Simulation summary

ZrNbW<sub>2</sub>N<sub>4</sub> in Pmm2, -0.5% biaxial strain parallel to (001); DFT-r2SCAN; average DOS within approximately ±0.2 eV of the Fermi level 0.237 states/eV per atom; strain energy 1.211 meV/atom; average of the two in-plane principal stresses (tension taken as positive) -3.410 GPa
InPN<sub>2</sub> in P3m1, cell parameters taken from InBN<sub>2</sub>; DFT-PBE; average DOS within approximately ±0.2 eV of the Fermi level 0.433 states/eV per atom; average v<sub>F</sub> 3.210 10⁵ m/s
NbW<sub>2</sub> in I4/mmm, +1.6% biaxial strain parallel to (001); DFT-PBEsol; average DOS within approximately ±0.2 eV of the Fermi level 0.425 states/eV per atom
Ba<sub>2</sub>TaTiO<sub>6</sub> in Fm-3m; DFT-PBE; average DOS within approximately ±0.2 eV of the Fermi level 0.223 states/eV per atom
TaNbS2Te2 in P3m1; LDA+SOC; average DOS within approximately ±0.2 eV of the Fermi level 0.970 states/eV per atom
B27 FeB; DFT-r2SCAN; average DOS within approximately ±0.2 eV of the Fermi level 0.593 states/eV per atom; spin polarization near the Fermi level -35.91 %; maximum local spin moment 1.958 Bohr magnetons [observed: ordered moment = 1.1 μB (for Fe, 4 K, magnetisation)]
WReS<sub>4</sub>, nanosheet, uniaxial Δa/a<sub>0</sub> = +1%, with a the shortest lattice vector; DFT-PBEsol; average DOS within approximately ±0.2 eV of the Fermi level 0.522 states/eV per atom; strain energy 0.786 meV/atom; 2D uniaxial stress σ (positive in tension) 0.857 N/m
RuIr in P4/mmm, +2.25% biaxial strain parallel to (001); DFT-PBEsol; average DOS within approximately ±0.2 eV of the Fermi level 0.955 states/eV per atom; average v<sub>F</sub> 6.644 10⁵ m/s; strain energy 26.63 meV/atom; average of the two in-plane principal stresses (tension taken as positive) 13.60 GPa
Ba in Im-3m; DFT-PBE; average DOS within approximately ±0.2 eV of the Fermi level 1.257 states/eV per atom; average v<sub>F</sub> 3.731 10⁵ m/s; Hill shear modulus 5.73 GPa; Young's modulus E in the Hill approximation 14.14 GPa; C<sub>11</sub> 11.91 GPa; C<sub>12</sub> 7.32 GPa [observed: shear modulus = 4.86 GPa, Young's modulus = 12.4 GPa (bcc), C11 = 12.6 GPa (single crystal), C12 = 8 GPa (single crystal)]
NaNbO2 in R-3m; optB88-vdW; average DOS within approximately ±0.2 eV of the Fermi level 0.360 states/eV per atom
TiSnZrSe<sub>6</sub> in Cm, cell parameters taken from TiSnPtSe<sub>6</sub>; PBE+D3(BJ); average DOS within approximately ±0.2 eV of the Fermi level 0.239 states/eV per atom
ScZrTaV in Pmm2, (001) in-plane biaxial strain of +2.25%, no out-of-plane cell relaxation; revPBE; average DOS within approximately ±0.2 eV of the Fermi level 1.121 states/eV per atom; average v<sub>F</sub> 2.985 10⁵ m/s